Computed values

tetragonal ZnMnZr2 (#123), 5 GPa / HSE / volume: 16.7 Å³/atom
trigonal HgCd2MgTe4 (#156), ordering with P3m1 symmetry, 20% of pairs unlike / r²SCAN / volume: 35.0 Å³/atom
triclinic C12H10I2ZnN2O4 (#2) / HSE06+D3 / volume: 12.3 Å³/atom
Au4In3Sn3Sb2 (R3m) / PET-OMAD-S (machine-learned potential) / volume: 24.6 Å³/atom
Lu2TeS (R3m) / SCAN+rVV10 / volume: 22.5 Å³/atom
high-temperature tetragonal NiLa2O4, +4.5% strain applied along the [001] axis / r²SCAN (remark: not the ground state) / volume: 13.7 Å³/atom; vs experiment: unstrained NiLa2O4 (I4/mmm): volume 13.61 Å³/atom (diffraction)
orthorhombic ThSF2 (#59) / SevenNet-l3i5 (machine-learned potential) / volume: 16.4 Å³/atom
monoclinic AlIn4N3As2 (#8) / PET-OMat-S (machine-learned potential) / volume: 19.1 Å³/atom